compound; symmetry; method; remark; result; measured
tetragonal BaTiO3; P4mm; PBEsol+U; -; cell volume per atom 12.8 Å^3/atom; volume 12.85 Å³/atom (diffraction)
Ba3HfTi2O9; P-3m1, No. 164; MACE-MPA-0 (machine-learned potential); -; "C44 94.65 GPa; Voigt-Reuss-Hill Poisson ratio ν_VRH 0.248; longitudinal wave speed c_L in a polycrystal 6.628 km/s; transverse acoustic velocity v_T in polycrystalline form 3.835 km/s; Debye temperature from elastic constants 530.0 K"; -
Ru3NiPt2Al6; Cmmm; DFT (PBEsol); -; density of states N(E) averaged over approximately E_F ± 0.4 eV 0.296 states/eV per atom; -
NaPF6 (sodium hexafluorophosphate); Fm-3m, No. 225; AM05; -; m_e* 0.70 m0; -
CoNiAl2; P3m1, No. 156; EAM (force field); "doubtful: it relaxed to a cell whose proportions differ from the given one's by over 8%; without LO-TO splitting"; top zone-centre optical mode 315 cm-1; -
L1₁-ordered PtCu; -; DFT (PBE); -; ⟨v_F⟩ 6.964 10⁵ m/s; -
CuSe3; P4/mmm, No. 123; DFT (PBE); -; ⟨v_F⟩ 11.76 10⁵ m/s; -
β-brass (CuZn); Pm-3m; DFT (PBE); -; "C44 83.31 GPa; Voigt-Reuss-Hill Poisson ratio ν_VRH 0.367"; C44 82.4 GPa (298 K, adiabatic), Poisson's ratio 0.356 (298 K, adiabatic, Hill average of single-crystal elastic constants, ultrasonic)
rutile tantalum dioxide; -; DFT-LDA; -; density of states N(E) averaged over approximately E_F ± 0.2 eV 0.396 states/eV per atom; -
RbFeCrF6; Imma, No. 74; PBE+U; -; "length of lattice vector a 7.318 Å; lattice constant b 7.518 Å; c-axis lattice parameter 10.62 Å"; -
CsCl-type AgCd; -; DFT (PBE); -; bulk modulus 75 GPa; -
Ga8P7As; F-43m, No. 216; PET-OMat-S (machine-learned potential); -; cell volume per atom 21.2 Å^3/atom; -